Calculated properties

We ran DFT (r2SCAN) on TiFeH6 (F-43m) and found that its calculated density is 3.57 g/cm³, its energy above the convex hull of competing phases is 68 meV/atom and its cohesive energy (E_coh) is 3.06 eV atom⁻¹.
When V2SeS (P-6m2) is calculated with r2SCAN+rVV10, the heat of formation is -1.18 eV atom⁻¹.
When Gd2MgPd2 (P4/mbm) is calculated with DFT (r2SCAN) (remark: the magnetic order is undecided), the total magnetic moment per atom is 2.97 μ_B/atom.
When LiNbRuIn (F-43m) is calculated with DFT (r2SCAN), the calculated density is 8.27 g/cm³, the energy above the convex hull of competing phases is 128 meV/atom, the cohesive energy (E_coh) is 4.39 eV atom⁻¹ and the electronic DOS g(E_F) is 0.85 per eV per atom.
We ran DFT (r2SCAN) on Ba4Bi2Te (I4/mmm) and found that its heat of formation is -1.13 eV atom⁻¹.
We ran G0W0@HSE06 on RbCrO2 (R-3m) (start: HSE06) and found that its HSE06+G0W0 band gap is 4.36 eV, its smallest direct QP gap between same-spin bands from one-shot GW on HSE06 is 5.16 eV, its splitting between majority- and minority-spin conduction band edges in HSE06-based G0W0 is 0.69 eV and its VBM spin splitting (G0W0, HSE06 starting point) is 1.50 eV.
We ran r2SCAN with spin-orbit coupling on Bi2Al5Se8Br5 (P3m1) and found that its VB-edge spin splitting Δ_v from r2SCAN is 2 meV, its r²SCAN spin-splitting energy ΔE at the CBM is 0.000 meV, its r2SCAN Rashba coefficient α_R at the CBM is 0.01 eV Å and its valley splitting at the valence band maximum (r2SCAN) is 0.000 meV.
When Li6Cd3As4 (R3m) is calculated with DFT (r2SCAN), the total magnetic moment per atom is 0.00 μ_B/atom.
We ran DFT (r2SCAN) on BaCo2Ga2 (I4/mmm) and found that its bulk modulus is 45 GPa.
When LaRhP (P6_3/mmc) is calculated with DFT (PBEsol), the atomic volume is 20.0 Å³/atom.
When Zr3Pt3BeSi2 (P-62m) (no spin) is calculated with DFT (r2SCAN), the heat of formation is -1.12 eV atom⁻¹.
We ran DFT (r2SCAN) on AlAsO3 (R-3) (orbitals: Al As O) and found that its calculated offset of the lowest direct gap above the band gap E_g in a free-standing single layer is 0.44 eV, its monolayer ionization potential is 6.14 eV, its vacuum potential step across an isolated monolayer is 0.00 eV, its calculated ΔE_g (free-standing 1L − bulk) is 0.86 eV and its 2D magnetization M_2D of a freestanding layer is 0 μB per nm².
When Ni3Hg2S2 (I2_13) is calculated with DFT (r2SCAN) (remark: the magnetic order is undecided), the maximum local moment m_max is 0.21 μ_B, the magnetization is 0.07 T, the abs(P(E_F)) is 15 % and the energy of the lowest non-ferromagnetic order relative to the ferromagnetic state is 4 meV per magnetic atom.
When FePdF5 (Pnna) is calculated with hybrid DFT (HSE06), the calculated min. direct gap is 3.97 eV.
When Na2MnIrO6 (C2/m) is calculated with r2SCAN+U, the total magnetic moment per atom is 0.00 μ_B/atom.
When LuTaO4 (P4/nbm) is calculated with DFT (r2SCAN), the calculated energy band gap is 4.61 eV.
We ran r2SCAN+rVV10 on CrPS3 (C2/m) and found that its atomic volume is 19.9 Å³/atom.
We ran DFT (r2SCAN) on NaSiBS4 (I-4) and found that its atomic volume is 19.3 Å³/atom.
When ZrNBr (Pmmn) is calculated with r2SCAN+D3, the atomic volume is 21.5 Å³/atom. Experiment gives it a volume of 21.37 Å³/atom (diffraction).
When Mn3S4 (P-1) is calculated with DFT (r2SCAN), the total magnetic moment per atom is 0.00 μ_B/atom.
When K2LiTi3As4 (C222) is calculated with DFT (r2SCAN) (remark: the magnetic order is undecided), the total magnetic moment per atom is 0.30 μ_B/atom.
When Zr2BeSiSb2 (P-4m2) is calculated with DFT (r2SCAN), the calculated density is 6.29 g/cm³, the energy above the convex hull of competing phases is 415 meV/atom, the cohesive energy (E_coh) is 4.45 eV atom⁻¹ and the electronic DOS g(E_F) is 0.52 per eV per atom.
When KBaBiHfO6 (F-43m) is calculated with DFT (r2SCAN), the atomic volume is 14.5 Å³/atom.
When NiCrAc2O6 (I4/mmm) is calculated with r2SCAN+U, the total magnetic moment per atom is 0.40 μ_B/atom.